Calculated properties

Crystal, Symmetry, System, Theory, Result, measured
Lu2In2Se5S, Cm, -, HSE06+D3(BJ), calculated smallest direct gap 1.410 eV; hole mass (harmonic mean over directions) 0.408 m_e, -
CaCl4, P-1, on the lattice of SrCl4, HSE06, calculated smallest direct gap 4.130 eV, -
orthorhombic NaPH2 (sodium dihydrogen phosphide), "Imm2, No. 44", -, GW (G₀W₀@r²SCAN), calculated smallest direct gap 4.048 eV, -
powellite (calcium molybdate), -, -, HSE06, calculated smallest direct gap 4.860 eV, "band gap = 3.87 eV (powder, optical band gap)"
In2Ga2AlSb5, I-4m2, -, HSE06, calculated smallest direct gap 0.729 eV, -
tetragonal AlMg2AgO4, "I-42m, No. 121", -, HISS, calculated smallest direct gap 4.490 eV; hole mass (harmonic mean over directions) 1.762 m_e, -
orthorhombic ordered Ba0.25Ca0.75O, "Cmmm, No. 65", -, HSE06, calculated smallest direct gap 4.393 eV, -
hexagonal BeO (beryllium oxide), "P6_3/m, No. 176", -, DD-RSH-CAM, calculated smallest direct gap 10.78 eV, "BeO (wurtzite, P63mc): band gap = 10.6 eV"
monoclinic ScYRb2Se4, "P2/m, No. 10", "+2.4% uniaxial strain along [001], other dimensions held", DD-r²SCANH, calculated smallest direct gap 3.131 eV, -
Cs4BaSr3Bi4, I-42m, -1.6% biaxial strain in the (001) plane, HSE06, "calculated smallest direct gap 1.218 eV; energy relative to the unstrained cell 1.834 meV/atom; mean in-plane stress, positive in tension -0.361 GPa", -
cotunnite-type zirconia, "Pnma, No. 62", -, HSE06, calculated smallest direct gap 4.458 eV, "ZrO2 (monoclinic, P21/c): smallest direct gap = 5.3 eV (electron energy loss spectroscopy)"
tetragonal ordered Cs0.5Rb0.5Br, "P4/mmm, No. 123", on the lattice of CsRbCl2, LDA, calculated smallest direct gap 4.429 eV, -
Rh2O3(II)-type gallium oxide, -, -0.5% biaxial strain in the (010) plane, DSH, calculated smallest direct gap 5.702 eV, "unstrained Ga2O3 (β, C2/m): smallest direct gap = 4.9 eV (ARPES)"
tetragonal SnAlCuS4, "I-4, No. 82", -, HSE06, calculated smallest direct gap 2.434 eV, -
3R-MoSSe, -, -, HSE06+D3(BJ), calculated smallest direct gap 2.234 eV, -
trigonal MgCd3S3Se, "P3m1, No. 156", -, HSE06, calculated smallest direct gap 2.059 eV, -
cubic Kr (krypton), "Pm-3n, No. 223", at 1.5 GPa, GLLB-SC, calculated smallest direct gap 11.67 eV, Kr (Fm-3m) at ambient pressure: band gap = 11.6 eV (exciton series limit in absorption and reflection)
tetragonal In3O4I, "P4/mmm, No. 123", -, r2SCAN, calculated smallest direct gap 0.805 eV, -
Ga6AlAsSb6, Imm2, +0.5% uniaxial strain along [100], HSE06, "calculated smallest direct gap 0.904 eV; energy relative to the unstrained cell 0.206 meV/atom; uniaxial stress, positive in tension 0.468 GPa", -
Bi6WO12, R-3, -, B1WC, calculated smallest direct gap 3.679 eV, -
tetragonal VPO5 (vanadyl phosphate), "P4/nmm, No. 129", -, rVV10, calculated smallest direct gap 1.523 eV, -
rhombohedral LuNaO2, "R3m, No. 160", -, HSE06, calculated smallest direct gap 5.186 eV, -
Pb3MgSnTe5, R3m, -, rev-vdW-DF2, calculated smallest direct gap 0.478 eV, -
trigonal BS (boron monosulfide), "P-3m1, No. 164", -, LDA, calculated smallest direct gap 3.043 eV, -